Simulation summary

## Ba3CaAu (Pm-3m)
vdW-DF-cx results
calculated band gap E_g: 0.00 eV

## CsKCd2SPo2 (Cm), +3.6% biaxial strain in (001), no Poisson relaxation
DFT-PBEsol results
frequency of the lowest Γ-point optical mode (negative values denote imaginary frequencies): 34.05 cm^-1

## Sr3GeO (Imma)
DFT (LDA) results
cell volume per atom: 24.0 Å³ per atom
experiment: Sr3GeO (Pnma): volume 25.73 Å³/atom (diffraction)

## HfZr3CN3 (Pm-3m)
DFT-PBEsol results
remark: without LO-TO splitting
highest phonon wavenumber at q = 0 (without LO–TO splitting): 556 cm^-1